rhombohedral Bi (R-3m): calculated and measured properties

Bulk modulus: calculated: HSE06+D3, Reuss's bound, as under hydrostatic pressure 44.6 GPa; PBEsol 39.02 GPa; PBE0 30.9 GPa; PBE0, Reuss's bound, as under hydrostatic pressure 26.6 GPa; r²SCAN 28.8 GPa; BLYP, Reuss's bound, as under hydrostatic pressure 8.44 GPa; B3LYP 13.9 GPa; vdW-DF2, Reuss's bound, as under hydrostatic pressure 18.3 GPa; PBE 29.1 GPa; BLYP 14 GPa; r2SCAN, Reuss's bound, as under hydrostatic pressure 24.4 GPa; r2SCAN+rVV10, Reuss's bound, as under hydrostatic pressure 31.6 GPa; revPBE+D3 43 GPa; optB88-vdW, Reuss's bound, as under hydrostatic pressure 31 GPa | measured: 30 GPa; 30.8 GPa (295 K, measured on polycrystal); 34.2 GPa (at 4.2 K, from ultrasonic wave velocities, on a single crystal)
Shear modulus: calculated: LDA 15.79 GPa; PBE0 16.3 GPa; vdW-DF2 9.6 GPa; PBE 11.5 GPa; vdW-DF3-opt2 16.3 GPa; RPBE 8.96 GPa; r²SCAN 13.9 GPa; B3LYP 7.54 GPa; rVV10 14.6 GPa; PET-OMat-S (machine-learned potential) 11.02 GPa; r2SCAN0 15.9 GPa; revPBE+D3 21.5 GPa; PBEsol 14.59 GPa; MACE-MPA-0 (machine-learned potential) 6.93 GPa | measured: 12.7 GPa (293 K)
Thermal expansion at 300 K: calculated: r2SCAN+rVV10, quasi-harmonic to first order 12.4 10⁻⁶/K; PET-OMAD-S (machine-learned potential) 10.8 10⁻⁶/K; PBEsol 9.648 10⁻⁶/K; r2SCAN+rVV10 12.5 10⁻⁶/K | measured: 13.5 10⁻⁶/K (A7, 273 to 373 K); 13 10⁻⁶/K (trigonal)
C13: calculated: MACE-MPA-0 (machine-learned potential) 27.39 GPa; r2SCAN+D3 23 GPa; PBEsol 27.31 GPa; r²SCAN 19.5 GPa; LDA 29.41 GPa; HSEsol 26.4 GPa; PBE0 21 GPa; PET-OMat-S (machine-learned potential) 15.76 GPa; LAK 13.2 GPa; r2SCAN+D4 22.1 GPa; PBE 19.54 GPa; vdW-DF2 13.9 GPa; PBE+D3 28 GPa; r2SCANh 20.2 GPa | measured: 24.5 GPa (trigonal, single crystal, 293 K, ultrasonic)
Lattice thermal conductivity at 300 K: calculated: r2SCAN+rVV10 3.3 W/(m K) | measured: 8.4 W/(m K) (thermal conductivity, rhombohedral, 298 K); 7.86 W/(m K) (thermal conductivity, 293 K)
Longitudinal speed of sound: calculated: LDA 2.6 km/s; r²SCAN 2.24 km/s; PBEsol 2.409 km/s; revPBE 2.01 km/s; rVV10 2.38 km/s; r2SCAN+rVV10 2.43 km/s; revPBE+D3 2.64 km/s; r2SCAN+D4 2.35 km/s; rev-vdW-DF2 2.39 km/s; BEEF-vdW 2.12 km/s; PBE 2.163 km/s; RPBE 1.9 km/s; r2SCAN+D3 2.4 km/s; PBE+D3 2.54 km/s | measured: 2200 m/s, or 2.2 km/s (polycrystal)
C33: calculated: LDA 47.88 GPa; HSEsol 41.5 GPa; optB88-vdW 35 GPa; RPBE 15.3 GPa; revPBE 19.3 GPa; PBE 28.5 GPa; BEEF-vdW 23.5 GPa; PBE0 27.9 GPa; vdW-DF2 19.4 GPa; LAK 17.3 GPa; PBEsol 43.22 GPa; r²SCAN 25.3 GPa; HSE06+D3 53.7 GPa; r2SCAN0 21.4 GPa | measured: 37 GPa (trigonal, single crystal, 298 K); 37.9 GPa (290 K, ultrasonic pulse echo overlap); 38.2 GPa (single crystal, 298 K, adiabatic)
C44: calculated: HSE06+D3 30.6 GPa; B3LYP 3.8 GPa; LDA 11.12 GPa; MACE-MPA-0 (machine-learned potential) 7.26 GPa; r²SCAN 11.7 GPa; vdW-DF3-opt2 14.8 GPa; PBEsol 10.79 GPa; revPBE 6.7 GPa; PBE0 16.1 GPa; LAK 4.8 GPa; RPBE 5.5 GPa; r2SCAN0 14.8 GPa; r2SCAN+rVV10 16.4 GPa; PBE 7.34 GPa | measured: 10.8 GPa (trigonal, single crystal, 293 K)
Highest zone-center phonon (calculated without LO-TO splitting): calculated: PET-OMAD-S (machine-learned potential) 91.35 cm⁻¹; PBEsol 97.51 cm⁻¹; r²SCAN 113.8 cm⁻¹; HSE12s 117 cm⁻¹; HSE12 121.2 cm⁻¹; HSE06 116.8 cm⁻¹; LDA 97.61 cm⁻¹; PET-MAD-S 1.6 (machine-learned potential) 109 cm⁻¹; r2SCAN+rVV10 110 cm⁻¹; vdW-DF 111.7 cm⁻¹; PBE 101 cm⁻¹; SevenNet-l3i5 (machine-learned potential) 108.7 cm⁻¹; BEEF-vdW 106 cm⁻¹; PET-OMat-S (machine-learned potential) 95 cm⁻¹ | measured: 100 cm⁻¹ (rhombohedral, inelastic neutron scattering)
Cohesive energy: calculated: r²SCAN 2.28 eV/atom; PBE 2.53 eV/atom; r2SCAN+rVV10 2.55 eV/atom | measured: 209.6 kJ/mol, or 2.172 eV per atom (enthalpy of atomisation); 209.2 kJ/mol, or 2.168 eV per atom (atomization enthalpy at 298 K); 49.7 kcal/mol, or 2.16 eV per atom (heat of atomization); 2.18 eV per atom (rhombohedral)